PET-MAD-S 1.6+D3(BJ) (machine-learned potential) gives C<sub>3</sub>H<sub>3</sub>N<sub>7</sub>O<sub>3</sub> (space group No. 2) (-0.8% biaxial strain in the (100) plane) a V/N of 10.6 Å³/atom. Measurements on unstrained C3H3N7O3 (P-1) find a volume of 10.86 Å³/atom (150 K, diffraction).
DFT-PBEsol predicts that Zn<sub>4</sub>PbTe<sub>5</sub> (space group No. 166) has a formation energy of -0.19 eV/atom.
DFT (r2SCAN) predicts that RbCr5S8 (space group C2/m) (+1.5% biaxial strain in the (001) plane) has a V/N of 19.4 Å³/atom. Experimentally, unstrained RbCr5S8 (C2/m) has a volume of 18.40 Å³/atom (diffraction).
DFT (r2SCAN) gives TiGa2 (space group Cmmm) (-2.4% uniaxial strain along [010]) a lattice parameter a of 3.874 angstrom, a lattice parameter b of 11.85 angstrom, a unit cell dimension c of 3.986 angstrom, a calculated density of 6.800 g cm⁻³, a mean nearest-neighbour distance of 2.643 angstrom and a shortest Ti nearest-neighbour distance of 2.653 angstrom.
HSE06+D3 gives C<sub>6</sub>H<sub>14</sub>Se<sub>5</sub> (space group No. 5) (at 3 GPa) a calculated E<sub>g</sub> (direct) of 4.026 eV.
HSE06+BSE predicts that InNbP<sub>2</sub>O<sub>8</sub> (space group No. 12) (at 6 GPa) has a median of the optical transition energies of 5.835 eV.
MACE-MPA-0 (machine-learned potential) predicts that SrNiGa<sub>6</sub> (space group No. 123) has a formation energy of -0.39 eV/atom.
PET-OMat-S (machine-learned potential) predicts that ordered Mg<sub>0.75</sub>Hg<sub>0.25</sub>S (space group No. 25) has a V/N of 24.0 Å³/atom.
hybrid DFT (HSE06) gives Cu<sub>7</sub>Ag<sub>2</sub> (space group No. 162) (+3% shear strain between [0001] and [1-100]) (remark: doubtful) a density of states within about 0.2 eV of the Fermi energy of 0.199 states/eV per atom.
EAM (force field) predicts that Cu3Au-type PdCu<sub>3</sub> (-1% uniaxial strain along [001]) has a V/N of 12.7 Å³/atom. As measured, unstrained PdCu3 (Pm-3m) has a volume of 12.56 Å³/atom (diffraction).
MACE-MPA-0 (machine-learned potential) predicts that Ir<sub>5</sub>CoAl<sub>4</sub> (space group No. 123) (-0.5% biaxial strain in the (001) plane) has a V/N of 13.5 Å³/atom.
MS-PBEl gives SrHOCl (space group P63mc) (+0.75% biaxial strain in the (11-20) plane) an electron band mass of 0.44 m₀.
evGW0@r²SCAN predicts that CrAl (space group Fd-3m) has a calculated energy gap of 1.16 eV.
SevenNet-0 (machine-learned potential) predicts that Ir<sub>7</sub>Ni (space group No. 225) has a Hill-averaged shear modulus G<sub>H</sub> of 75.56 GPa, a polycrystalline Young's modulus (Hill) of 210.7 GPa, an elastic stiffness c11 of 395.0 GPa, an elastic stiffness c12 of 301.5 GPa, an elastic stiffness c44 of 104.2 GPa and a Voigt-Reuss-Hill Poisson ratio ν<sub>VRH</sub> of 0.394.
HISS gives Mg<sub>3</sub>Y<sub>2</sub>LuN<sub>3</sub>O<sub>3</sub> (space group No. 12) a calculated E<sub>g</sub> (direct) of 2.765 eV and a directionally averaged hole effective mass (harmonic mean) of 0.378 m₀.
HSE06+D3(BJ) gives BaLa<sub>2</sub>Nb<sub>2</sub>O<sub>9</sub> (space group No. 139) a calculated energy gap of 2.78 eV.
DFT-PBEsol gives Co<sub>3</sub>Ag<sub>2</sub>Cu<sub>2</sub> (space group No. 8) (at 10 GPa) a density of states within about 0.2 eV of the Fermi energy of 0.865 states/eV per atom, a spin polarisation of the electronic states near the Fermi level of -63.51 % and a largest local spin magnetic moment μ<sub>spin</sub> of 1.567 μB.
vdW-DF-cx gives Ca<sub>2</sub>PtNi<sub>3</sub> (space group No. 166) a formation energy of -0.45 eV/atom.
MACE-MPA-0+D3(BJ) (machine-learned potential) predicts that TiGeO<sub>4</sub> (space group No. 82) (+1.5% biaxial strain in the (001) plane, other dimensions held) has a strain energy of 0.840 meV per atom and a mean in-plane normal stress in the tension-positive convention of 0.464 GPa.
vdW-DF2 gives B<sub>4</sub>N<sub>3</sub>P (space group No. 38) a bulk modulus of 250 GPa.
MACE-MPA-0 (machine-learned potential) predicts that Fe<sub>5</sub>Co<sub>2</sub>Sn (space group No. 139) (remark: doubtful: it relaxed to a cell whose proportions differ from the given one's by over 8%; without LO-TO splitting) has a top zone-centre optical mode of 233 1/cm.
DFT-PBEsol gives Nb4Mo (space group R-3m) a density of states within about 0.2 eV of the Fermi energy of 1.045 states/eV per atom.
hybrid DFT (HSE06) gives C<sub>14</sub>H<sub>18</sub>Br<sub>2</sub>At<sub>2</sub>N<sub>2</sub> (space group No. 2) a calculated energy gap of 3.42 eV.
r²SCAN+rVV10 gives VCo3 (space group P63/mmc) (-1% biaxial strain in the (10-10) plane) a density of states within about 0.4 eV of the Fermi energy of 0.786 states/eV per atom, a strain energy of 3.892 meV per atom and a mean in-plane normal stress in the tension-positive convention of -6.139 GPa.
rSCAN predicts that BaCu<sub>2</sub>GeS<sub>4</sub> (space group No. 121) has a directionally averaged hole effective mass (harmonic mean) of 0.906 m₀.
HSE06+BSE predicts that Xe (space group No. 194) (at 4 GPa) has a real part of the complex refractive index at 589 nm with excitonic effects of 1.876. Experimentally, Xe (solid, Fm-3m) at ambient pressure has a refractive index of 1.443 (at 546.1 nm, solid at the triple point).
HSEsol predicts that HfS<sub>2</sub> (space group No. 205) has a calculated E<sub>g</sub> (direct) of 1.402 eV.
PET-MAD-S 1.6 (machine-learned potential) gives Ti<sub>6</sub>Ge<sub>2</sub>Ta (space group No. 189) a bulk modulus of 119 GPa.
r²SCAN+D3(BJ) predicts that C<sub>5</sub>H<sub>14</sub>ClN<sub>3</sub> (space group No. 14) (at 8 GPa) (remark: doubtful: the cell isn't fully relaxed) has a V/N of 6.5 Å³/atom. Experiment gives C5H14ClN3 (P21/c) at ambient pressure a volume of 8.91 Å³/atom (120 K, diffraction).
vdW-DF-cx gives Pb<sub>3</sub>HgTe<sub>4</sub> (space group No. 123) a formation energy of -0.30 eV/atom.
DFT (r2SCAN) gives a two-dimensional (2D) nanosheet of FeCoPI (+1% biaxial strain in its plane) (remark: doubtful) a shortest I nearest-neighbour distance of 2.467 angstrom and a longest I–X distance (X = first-shell neighbor) of 2.480 angstrom.
r²SCAN+D3(BJ) gives CdGeO<sub>3</sub> (space group No. 167) (remark: doubtful: it includes the strain energy of another functional's geometry) a formation energy of -1.63 eV/atom.